Simulation summary

crystal & space group & case & method & remark & result & measured \\
\hline
monoclinic ordered In0.5Ga0.25Al0.25P & Pm & - & SCAN & doubtful: it includes the strain energy of another functional's geometry & energy of mixing ΔE_mix (reference states: In3AlP4 and Ga3AlP4, both in space group Amm2) 19.76 meV per atom & - \\
ordered Mo0.75W0.25STe & - & two-dimensional crystal & DFT-r2SCAN & - & mean NN distance 2.518 Å; thickness excluding van der Waals radii 3.361 Å; lattice parameter a 6.735 Å; average distance d_avg from W to the 6 nearest atoms 2.569 Å; average distance d_avg from Mo to the 6 nearest atoms 2.573 Å & - \\
monoclinic ordered Na0.75Li0.25NbO3 & C2 & - & MACE-MPA-0+D3(BJ) (machine-learned potential) & - & K_0 70 GPa & - \\
ordered GeS0.5Se0.5 & - & two-dimensional crystal & DFT-PBEsol & - & lattice parameter a 3.844 Å; unit cell dimension b 4.067 Å; thickness excluding van der Waals radii 2.477 Å & - \\
WC-type MoN & - & - & DFT-PBEsol & - & near-Fermi-level density of states (DOS, window half-width ≈ 0.2 eV) 0.531 states/eV per atom; average band velocity magnitude at E_F 6.425 10⁵ m/s & - \\
L10 PdPt & P4/mmm & (101) surface, 6.7 Å film & DFT-PBE & - & near-Fermi-level density of states (DOS, window half-width ≈ 0.2 eV) 2.117 states/eV per atom & - \\
ordered LaCI0.5Br0.5 & - & two-dimensional crystal & DFT-PBEsol & - & near-Fermi-level density of states (DOS, window half-width ≈ 0.4 eV) 0.272 states/eV per atom & - \\
ordered Cs0.5K0.5Br & - & (11-20)-oriented slab, slab thickness of about 7 Å & PBE0@PBE & - & calculated E_g 5.70 eV & - \\
tetragonal hafnium tantalum oxide (HfTa2O6) & I4/mmm & (100) slab, 5.3 Å thick & DFT-PBEsol & - & near-Fermi-level density of states (DOS, window half-width ≈ 0.2 eV) 0.618 states/eV per atom & - \\
hexagonal intermetallic AgCd & P-6m2 & (11-20) slab, 9.0 Å thick & DFT-PBE & - & work function 4.04 eV & - \\
monoclinic ordered In0.6Ga0.2Al0.2Sb & Cm & Si_In (site 1 of 3), 1 in every 9 substituted & DFT-PBE & - & lattice parameter a 15.09 Å; unit cell dimension b 4.579 Å; unit-cell edge length c 11.15 Å; mean distance between the dopant and its 4 nearest neighbours 2.673 Å; change in average atomic volume -1.036 % & - \\
cubic BaSnO3 & Pm-3m & - & MACE-MPA-0 (machine-learned potential) & - & volume 14.6 Å3/atom & volume = 13.87 Å³/atom (diffraction) \\
stishovite (SiO2) & P42/mnm & (001) slab, 6.7 Å thick & DFT-PBE & - & mean NN distance 1.718 Å; z_max − z_min of the slab's atomic positions 5.652 Å; smallest interatomic separation 1.669 Å & - \\
hexagonal titanium tantalum aluminum carbide (Ti2TaAlC2) & P63/mmc & Mg_Ti, 25% Mg-doped & DFT-PBE & - & near-Fermi-level density of states (DOS, window half-width ≈ 0.4 eV) 0.425 states/eV per atom & - \\
orthorhombic platinum palladium germanide (PtPdGe2) & Pmn21 & - & PW91 & - & near-Fermi-level density of states (DOS, window half-width ≈ 0.2 eV) 0.255 states/eV per atom & - \\
cubic vanadium germanide (VGe3) & Pm-3n & neutral v_V, 32-atom simulation cell, Ge-rich chemical potentials & DFT-PBEsol & doubtful & ΔE_f 1.48 eV & - \\
tetragonal ordered CdTe0.5Se0.5 & P-4m2 & - & MACE-MPA-0 (machine-learned potential) & - & volume 33.3 Å3/atom & - \\
cubic Cu & Fm-3m & (001) slab, 10.7 Å thick & EAM (force field) & - & surface energy 1.29 J/m2 & Cu (Fm-3m): mean surface energy = 1.75 J/m² (in ultra high vacuum or helium) \\
orthorhombic titanium vanadium silicide (TiVSi4) & Amm2 & (010) slab, 3.5 Å thick & DFT-PBEsol & - & work function 4.57 eV & - \\
orthorhombic ordered Ta0.5Nb0.5As0.5P0.5 & Imm2 & (010) slab, 5.1 Å thick & PET-OMat-S (machine-learned potential) & doubtful: the cell's symmetry or starting geometry may have kept it from a lower structure & surface energy 2.41 J/m2 & - \\
trigonal ordered In2Sc0.5Al0.5YN4 & P3m1 & - & PET-OMat-S (machine-learned potential) & - & ΔH_f -0.69 eV/atom & - \\
rhombohedral ordered Ga0.5Al0.5Sb & R3m & (11-20) slab, 6.6 Å thick & PBEsol+D3 & - & valence band maximum below the vacuum level 4.69 eV & - \\
cubic intermetallic Cu3Ni & Pm-3m & (111) slab, 6.1 Å thick & AM05 & - & work function 4.86 eV & - \\
manganese selenide (MnSe) & - & (001)-oriented slab, thickness ≈ 10 Å, Fe substituted for the outermost Mn & DFT (LDA) & doubtful & total magnetic moment per atom 1.64 μB per atom & - \\